DFT results

| compound | symmetry | system | method | remark | result | observed |
|---|---|---|---|---|---|---|
| B$_6$N$_5$P | R3, No. 146 | - | PBEsol | - | directionally averaged hole effective mass (harmonic mean) 1.214 m₀; arithmetic mean of the Voigt and Reuss shear moduli 295.8 GPa; VRH-averaged elastic modulus E 676.7 GPa; elastic stiffness constant C$_{11}$ 754.2 GPa; elastic stiffness constant C$_{12}$ 131.4 GPa | - |
| Zr$_2$As$_3$PS$_{12}$ | Pm, No. 6 | - | PBE | - | directionally averaged hole effective mass (harmonic mean) 0.899 m₀ | - |
| Zn6SnO8 | Fm-3m | - | r2SCAN | - | directionally averaged hole effective mass (harmonic mean) 0.845 m₀; arithmetic mean of the Voigt and Reuss shear moduli 63.45 GPa; VRH-averaged elastic modulus E 168.0 GPa; elastic stiffness constant C$_{11}$ 214.6 GPa; elastic stiffness constant C$_{12}$ 131.0 GPa | - |
| CaH12O6Br2 | P321 | +1% uniaxial strain along [0001] | vdW-DF-cx | - | directionally averaged hole effective mass (harmonic mean) 1.317 m₀ | - |
| Be$_2$YN$_2$Cl | P$\bar{6}$m2, No. 187 | (0001)-plane biaxial strain: +1.6%, cell clamped out of plane | GLLB-SC | doubtful | directionally averaged hole effective mass (harmonic mean) 1.466 m₀ | - |
| K$_2$IBr | P4/mmm, No. 123 | - | LDA | - | directionally averaged hole effective mass (harmonic mean) 1.191 m₀ | - |
| InGa$_2$AlO$_6$ | R3, No. 146 | - | LDA | doubtful | directionally averaged hole effective mass (harmonic mean) 1.613 m₀ | - |
| K$_3$Sb$_2$Cl$_9$ | P321, No. 150 | (0001)-plane biaxial strain: +3%, cell clamped out of plane | PBEsol | - | directionally averaged hole effective mass (harmonic mean) 0.783 m₀; strain energy 2.158 meV atom⁻¹; mean in-plane stress (negative in compression) 0.458 GPa | - |
| PbZnO$_2$ | P4/nmm, No. 129 | (001) in-plane biaxial strain of +1% | PBEsol | doubtful: the gap is so narrow that the bands may be inverted | directionally averaged hole effective mass (harmonic mean) 0.783 m₀ | - |
| CuPt-ordered GaAlAs$_2$ | R3m, No. 160 | +0.75% axial strain in the [0001] direction | PBEsol | - | directionally averaged hole effective mass (harmonic mean) 0.137 m₀; strain energy 0.486 meV atom⁻¹; uniaxial normal stress (compression negative) 0.937 GPa | - |
| MgSiO3 | R3c | - | PBEsol | - | directionally averaged hole effective mass (harmonic mean) 1.772 m₀ | - |
| LuYAl2O6 (lutetium yttrium aluminum oxide) | P4/mmm, no. 123 | at 6 GPa | LAK | - | directionally averaged hole effective mass (harmonic mean) 0.761 m₀ | - |
| LiLaHfZrO$_6$ | I$\bar{4}$, No. 82 | - | r2SCAN | - | directionally averaged hole effective mass (harmonic mean) 1.159 m₀ | - |
| KBiHf$_2$O$_6$ | I$\bar{4}$2m, No. 121 | - | LAK | - | directionally averaged hole effective mass (harmonic mean) 1.612 m₀ | - |
| KSrCO3F | P-6m2 | +3% uniaxial strain along [0001] | LDA | doubtful | directionally averaged hole effective mass (harmonic mean) 1.587 m₀ | - |
| cubic CsPbBr3 | Pm-3m | +1.5% shear strain between [001] and [110] | LAK | - | directionally averaged hole effective mass (harmonic mean) 0.220 m₀; strain energy 0.126 meV atom⁻¹; shear stress component 0.060 GPa | unstrained CsPbBr3 (Pnma): hole mass = 0.24 m_e (single crystal, angle-resolved photoelectron spectroscopy) |